DFT results

formula; space group; case; method; remark; result; lab value
SrAgIn; P31m; Au substituting for Ag (next to 3 In and 6 Sr), 1 in 9; r2SCAN-L; doubtful: it includes the strain energy of another functional's geometry; ΔE_sub -0.93 eV; -
cubic SnO2 (stannic oxide); Fd-3m; (001)-oriented surface, 11.2-Å-thick slab; GGA-PBEsol; -; theoretical band gap Eg 1.14 eV; bulk SnO2 (rutile, P42/mnm): band gap = 3.7 eV
L12 Ni3Fe; Pm-3m; Cr_Ni, 1/24 substitution; GGA-PBEsol; doubtful; "mean density of states in a window of roughly ±0.4 eV centred on EF 0.915 states/eV per atom; degree of spin polarisation around EF -53.02 %; total spin moment ms of the cell 34 μB; largest single-site spin moment (m_max) 2.864 μB"; -
tetragonal NdZnAsO; P4/nmm; (101)-oriented surface, 3.6-Å-thick slab; HSE; -; theoretical band gap Eg 2.12 eV; bulk NdZnAsO (P4/nmm): band gap = 1.9 eV (optical)
Hf2ZrS3Se3; P31m; -; rVV10; -; cell volume per atom 24.3 Å³/atom; -
In2GaAl3P6; P3m1; Pb substituting for In (site 1 of 2), 1 in 6; DFT-LDA; doubtful: it includes the strain energy of another functional's geometry; ΔE_sub 1.60 eV; -
C15 YbFe2; Fd-3m; neutral Fe-on-Yb antisite, 24-atom cell, Yb-rich; MACE-MPA-0 (machine-learned potential); -; formation energy 0.17 eV; -
rhombohedral Na2YAgI6; R3; V_I^0 (3-fold site), 30-atom supercell; GGA-PBEsol; -; "total spin moment ms of the cell 0.985 μB; largest single-site spin moment (m_max) 0.172 μB"; -
tetragonal Sr2Ag3In4Sn; P-4m2; -; r²SCAN; -; mean density of states in a window of roughly ±0.4 eV centred on EF 0.387 states/eV per atom; -
orthorhombic MnAl3; Fmmm; -; HISS; -; net magnetization 0.93 μB/atom; -
rhombohedral La2IrAg; R-3m; (11-20)-oriented surface, 4.2-Å-thick slab; HSE; -; mean density of states in a window of roughly ±0.2 eV centred on EF 0.496 states/eV per atom; -
AlB2-type yttrium diboride; P6/mmm; In_Y, 1/8 substitution; DFT-LDA; -; mean density of states in a window of roughly ±0.4 eV centred on EF 0.312 states/eV per atom; -
tetragonal V5W11; P4/mmm; Vac_W^0 (site 3 of 4), W-rich limit, 32-atom supercell; BLYP; doubtful: it includes the strain energy of another functional's geometry; formation energy 2.83 eV; -
tetragonal HfTaGe; I4/mmm; (100)-oriented surface, 7.7-Å-thick slab; r²SCAN; -; surface energy σ 2.49 J/m2; -
Ta7NbN4; P3m1; neutral Nb vacancy, 48-atom cell; r²SCAN; -; mean density of states in a window of roughly ±0.4 eV centred on EF 0.418 states/eV per atom; -
trigonal Fe2Ga3; P-3m1; (0001)-oriented surface, 4.9-Å-thick slab; GGA-PBEsol; -; surface energy σ 1.74 J/m2; -
triclinic Fe6AlIn3Si6; P1; -; HSE; -; enthalpy of mixing ΔH_mix from the P-1 end members Fe3Al2Si3 and Fe3In2Si3 2.604 meV per atom; -
Zn6SSe2Te3; P3m1; neutral Zn vacancy (site 1 of 6), 36-atom cell; r²SCAN; doubtful; "total spin moment ms of the cell 0.352 μB; largest single-site spin moment (m_max) 0.040 μB"; -
A15 V3Pd; -; As_V, 1/24 substitution; GGA-PBEsol; -; ΔE_sub -0.42 eV; -
hexagonal La3IrIn3Sn2; P-62m; Y_La, Y doping level: 11.1%; HSE03; -; mean density of states in a window of roughly ±0.4 eV centred on EF 0.288 states/eV per atom; -
tetragonal FrTl2Cl3; I4/mmm; (100)-oriented surface, 4.7-Å-thick slab; r2SCAN+SOC; doubtful: it includes the strain energy of another functional's geometry; surface energy σ 0.12 J/m2; -
orthorhombic Ti2NbRuAl4; Pmmm; W_Nb, 1/4 substitution; HSE; -; mean density of states in a window of roughly ±0.4 eV centred on EF 0.483 states/eV per atom; -
monoclinic MgZn7SSe7; Cm; Cu_i^0, 32-atom supercell; HSE; -; "theoretical maximum gap around the Fermi energy 2.306 eV; theoretical energy separation between the highest filled and lowest empty states 0.000 eV"; -
NbIrB3; Cmcm; (001) surface, 9.5 Å film; mBEEF; doubtful: it includes the strain energy of another functional's geometry; surface energy σ 2.55 J/m2; -